DFT results

[LAK] WReO6 [P4/mmm], +3% uniaxial strain along [001]: average volume per atom = 14.1 Å3/atom
[r²SCAN] δ′-NbN [P63/mmc], ε_[0001] = -1%, uniaxial: average volume per atom = 10.8 Å3/atom; vs observed: unstrained NbN (P63/mmc): volume = 10.55 Å³/atom (diffraction)
[LDA] antiperovskite Sc3InN [Pm-3m]: average volume per atom = 16.7 Å3/atom; vs observed: volume = 17.60 Å³/atom (diffraction)
[PBEsol] Ta2Nb4CN2 [C2], ε_[001] = -0.5%, uniaxial: average volume per atom = 13.4 Å3/atom
[PBEsol] CaZn2Sb2 (calcium zinc antimonide) [P-3m1]: average volume per atom = 24.9 Å3/atom; vs observed: volume = 25.50 Å³/atom (diffraction)
[PET-OMAD-S (machine-learned potential)] B1 ZrN: average volume per atom = 11.8 Å3/atom; vs observed: volume = 11.99 Å³/atom (diffraction)
[revPBE+D3(BJ)] S [Pm-3m]: average volume per atom = 16.0 Å3/atom; vs observed: S (Fddd): volume = 25.76 Å³/atom (298 K, diffraction)
[PBEsol] intermetallic PdIr [R-3m], under biaxial strain of +2.4% in the (0001) plane: average volume per atom = 14.7 Å3/atom